{"compound": "AgGaGeSe₄", "space_group": "I-4, tetragonal", "system": "bands: hse06, direction: fastest, kelvin: 300, field: 100, length: 50", "method": "ensemble Monte Carlo (on r²SCAN's valleys corrected by HSE06)", "maximum of the electron velocity–field curve [10⁷ cm/s]": 1.15, "applied field needed to bring electrons to 90% of their highest drift velocity [kV/cm]": 16, "electric field at peak electron drift velocity [kV/cm]": 22, "(v_peak − v_d(2E_peak))/v_peak for electrons [%]": 21, "electron drift velocity under an applied field of 100 kV/cm [10⁷ cm/s]": 0.70, "electron ⟨E⟩ at 100 kV/cm [eV]": 0.373}
{"compound": "zinc-blende MnSe", "space_group": "F-43m", "method": "r²SCAN+rVV10", "computed E_gap [eV]": 2.12, "observed": "MnSe (F-43m): band gap 3.4 eV (film)"}
{"compound": "La2Ni2I", "space_group": "C2/m", "method": "r2SCAN", "computed E_gap [eV]": 0.00}
{"compound": "Zn₂GeO₄", "space_group": "R-3, rhombohedral", "method": "r2SCAN", "bulk elastic modulus [GPa]": 122, "observed": "bulk modulus 117.8 GPa (powder, 295 K, synchrotron X-ray diffraction in a diamond anvil cell)"}